| compound | space group | system | functional | remark | result | measured |
|---|---|---|---|---|---|---|
| Ga1 K1 Sb4 | Pnma | - | r²SCAN, on the structure from r²SCAN, of the electrons alone, at long wavelengths | - | refractive index in r2SCAN 3.386; birefringence in r2SCAN 0.549 | - |
| Ga2 N4 Sr3 | Pnna | - | HSE06 | - | volume 16.1 Å³/atom | - |
| Mg4 O5 V1 | C2/m | temperature: 300, mass of: V, mass: 24.3 | Boltzmann equation in r²SCAN, with V's mass set to 24.3 | without scattering by spins | lattice thermal conductivity along b at 300 K by the Boltzmann equation in r2SCAN, with one element's mass changed 35.53 W/(m K); lattice thermal conductivity along c at 300 K by the Boltzmann equation in r2SCAN, with one element's mass changed 28.94 W/(m K) | - |
| Hg1 S2 Zn1 | P-4m2 | - | r²SCAN+rVV10 | - | net magnetic moment 0.00 μB/atom | - |
| Pd2 Zn1 | I4/mmm | - | r2SCAN | - | volume 14.3 Å³/atom | - |
| B2 ScIr | Pm-3m | spin-orbit: if heavy | the Boltzmann equation for a metal (r²SCAN, scaled by Ziman's formula, with PBEsol's spin-orbit correction) | - | phonon-limited resistivity at 77 K by Ziman's formula in r2SCAN, with any correction for spin-orbit coupling 0.77 μΩ cm | - |
| Cr1 K1 O7 V2 | P2/c | - | r²SCAN+U | - | shear modulus 43 GPa; Young's modulus 108 GPa | - |
| Th1 Tl3 | Pm-3m | - | r2SCAN | - | density 12.65 g/cm³; energy above competing phases -59 meV/atom; cohesive energy 3.28 eV/atom; states at Fermi level 0.65 per eV per atom | density = 13.11 g/cm³ (L12, 298 K, X-ray powder diffraction) |
| Ti2ZnN MAX phase | - | - | r2SCAN | - | logarithmic mean energy of the phonons that couple in r2SCAN 18.0 meV; London penetration depth without defects 65 nm; coherence length without defects in r2SCAN 469 nm; spread of the superconducting gap over the Fermi surface in r2SCAN 223 %; product of λ and the phonons' mean square energy in r2SCAN 414 meV² | - |
| H6 Mn1 Sc2 | Fm-3m | - | r2SCAN | - | volume 7.6 Å³/atom | - |
| La1 Ni2 Si1 | R-3m | - | r2SCAN | - | net magnetic moment 0.00 μB/atom | - |
| Ga1 In1 Se4 Zn1 | I-4 | gap: own, wavelength: 589, thickness: 500 | r²SCAN with independent particles and r²SCANh's gap, where absorption reaches 1 per μm | - | photon energy at which absorption reaches 1 per μm 2.37 eV | - |
| Cu2In2SeS3 | C2 | (11-1) surface | r2SCAN | - | surface energy 0.49 J/m2 | - |
| S3 Zr1 | P21/m | - | DD-r²SCANH with spin-orbit coupling | - | calculated band gap 2.29 eV | band gap = 2.0 eV (roughly, at an unstated temperature) |
| Cu3VO6 | Cmc21 | - | r²SCAN+U | - | free path beyond which half of the heat is carried at 300 K by the Boltzmann equation in r2SCAN+U 2.4 nm; share of the heat-carrying phonons' scattering that is by four-phonon collisions at 300 K by the Boltzmann equation in r2SCAN+U 38.8 % | - |
| Mn1 Ni1 Si2 | P21 | - | r2SCAN | - | calculated band gap 0.00 eV | - |